DFT results

Crystal & Space group & System & measured & Theory & Remark & Highest optical phonon frequency at Γ [1/cm] \\
\hline
TiNbSi & No. 156 & - & - & PET-MAD-S 1.6 (machine-learned potential) & without LO-TO splitting & 405 \\
Cs$_2$PbCl$_6$ & No. 225 & under biaxial strain of -1.2% in the (001) plane & - & DFT (PBEsol) & without LO-TO splitting & 264 \\
anti-NiAs-type NbN & - & - & - & SevenNet-0 (machine-learned potential) & without LO-TO splitting & 499 \\
TiWAlC & No. 186 & - & - & MACE-MPA-0 (machine-learned potential) & without LO-TO splitting & 621 \\
anatase HfO2 & I41/amd & - & HfO2 (P21/c): highest zone-centre phonon = 773 cm⁻¹ (Raman scattering) & PET-OMAD-S (machine-learned potential) & without LO-TO splitting & 639 \\
Ta3Al5 & P4/mmm & - & - & PET-OMat-S (machine-learned potential) & without LO-TO splitting & 323 \\
SrCd2As2 & P-3m1 & - & - & DFT (PBEsol) & without LO-TO splitting & 169 \\
rock-salt YSb & - & - & - & PET-OMat-S (machine-learned potential) & without LO-TO splitting & 152 \\